When rocksalt silver chloride (Fm-3m) is calculated with PBE+D3, the volume is 21.1 Å³/atom. When it is measured, the volume is 21.33 Å³/atom (diffraction). When W2C (Pbcn) (+2.4% uniaxial strain along [001]) is calculated with GGA-PBEsol, the volume is 12.4 Å³/atom. When ZrSnO4 (C2) is calculated with r²SCAN, the volume is 24.7 Å³/atom. When monoclinic ordered GaP0.25As0.25Sb0.5 (Pm) (-2.4% [100] uniaxial strain) is calculated with GGA-PBEsol, the volume is 24.8 Å³/atom. We ran r²SCAN on trigonal MgSnZnO3 (P3m1) and found that its volume is 14.8 Å³/atom. When cubic CsCuCl3 (cesium copper trichloride) (Pm-3m) is calculated with PBE+D3, the volume is 24.6 Å³/atom. In the lab, CsCuCl3 (P6122) shows a volume of 26.94 Å³/atom (diffraction). When hexagonal ordered Si0.5Ge0.5 (P63/mmc) is calculated with GGA-PBEsol, the volume is 17.6 Å³/atom. When ferroelectric lithium tantalate is calculated with PW91, the volume is 10.9 Å³/atom. Measurements on it find a volume of 10.56 Å³/atom (diffraction). When InAs (Immm) is calculated with r²SCAN, the volume is 23.0 Å³/atom. When InAs (F-43m) is measured, the volume is 27.79 Å³/atom (diffraction). When NiMnV2O7 (C2) is calculated with SevenNet-l3i5 (machine-learned potential), the volume is 12.8 Å³/atom. We ran RPBE on ZrMoN2 (P-3m1) and found that its volume is 11.3 Å³/atom. When orthorhombic Pb2BiNbO6 (Amm2) is calculated with SevenNet-0+D3(BJ) (machine-learned potential), the volume is 17.1 Å³/atom.